As measured, unstrained Sr2SnO4 (Cmce) has an optical gap of 4.6 eV (roughly, at an unstated temperature, by optical absorption). HSE06 predicts that Sr2SnO4 (P21/c, #14) (uniaxial [010] strain of +1.6%, laterally clamped) has a calculated band gap of 4.00 eV. PBEsol+DMFT predicts that CrAu3 (I4/mmm) has a calculated band gap of 0.00 eV. r²SCAN-L predicts that RhPdAs (P-62m) (+1% uniaxial strain along [0001]) has a calculated band gap of 0.00 eV. LDA gives MgK2SiTeSe3 (Cm, #8) (constrained to the MgTl2SiTeSe3 lattice) a calculated band gap of 2.27 eV. HSEsol gives SrPtGa6 (P4/mmm, #123) a calculated band gap of 0.00 eV. In experiments on Nb2O5 (phase not stated) at ambient pressure, the band gap is 3.49 eV. QSGW gives Nb2O5 (P-1, #2) (16 GPa) a calculated band gap of 4.21 eV. HSE06 gives TiWCo4Ag2 (P-4m2) a calculated band gap of 0.00 eV. PBEsol gives Sc8B2N2Se3S (C2/m, #12) a calculated band gap of 0.00 eV. HSE06 gives In5AlAs4Sb2 (P3m1, #156) a calculated band gap of 0.00 eV. B3LYP predicts that Ga6AlBN4As4 (P1, #1) (ε_biax = +3% in the (001) plane) has a calculated band gap of 0.25 eV. MS2 predicts that Zr2Si3C2Ge3 (R3m, #160) has a calculated band gap of 0.00 eV. HSEsol gives Na2ZrSeO6 (R-3) (on the lattice of Na2ZrTeO6) a calculated band gap of 2.65 eV. HSE06 predicts that Au2SnSb (P4/mmm) has a calculated band gap of 0.00 eV. LDA gives Ta4V5 (P-3m1, #164) (constrained to the Ta4Nb5 lattice) a calculated band gap of 0.00 eV. HSE06 predicts that Mg2HgZnSeTe3 (Pmm2, #25) has a calculated band gap of 1.78 eV. r2SCAN gives Mn3Co4Ge (P4/mmm, #123) a calculated band gap of 0.00 eV. r2SCAN predicts that CaNiN (P4/mmm, #123) (-1.6% [001] uniaxial strain) has a calculated band gap of 0.00 eV. HSE06 gives MgCdZn4O6 (P3, #143) (ε_biax = -3% in the (0001) plane) a calculated band gap of 2.52 eV. HISS predicts that BaSrPb (P4/nmm, #129) (constrained to the BaCaPb lattice) has a calculated band gap of 0.40 eV. optB88-vdW gives CdHg3Te4 (Amm2, #38) a calculated band gap of 0.00 eV. HSE06+D3 predicts that GeIBr2 (C2/m, #12) has a calculated band gap of 3.24 eV. optB88-vdW gives Ga2STe2 (Imm2, #44) (ε_biax = -1.5% in the (100) plane) a calculated band gap of 1.44 eV. vdW-DF predicts that In5Ga3P4As4 (Cm, #8) (ε_biax = +0.5% in the (010) plane) has a calculated band gap of 0.25 eV. evGW0@r²SCAN predicts that a sheet of Al2TeSe has a calculated band gap of 3.33 eV. BEEF-vdW gives HfSnTe4 (P-3m1, #164) (2 GPa) a calculated band gap of 0.00 eV. HSE06 gives Ba4TeSI2 (Imma, #74) a calculated band gap of 0.00 eV. SCAN gives HfMo2Se2Te4 (P3m1, #156) a calculated band gap of 0.00 eV. PBE0@PBE gives Ba3SrNb2O9 (P63/mmc, #194) a calculated band gap of 6.04 eV. LDA predicts that HfSn3SSe7 (P3m1, #156) has a calculated band gap of 0.29 eV. PBEsol predicts that NaBaHgBi (F-43m, #216) (ε_biax = +0.5% in the (111) plane) has a calculated band gap of 0.63 eV. vdW-DF-C09 gives Pd7In (I4/mmm, #139) (2.5 GPa) a calculated band gap of 0.00 eV. r2SCAN gives Rb2KAg3Sb2 (R-3m, #166) (ε_biax = -2% in the (10-10) plane) a calculated band gap of 1.49 eV.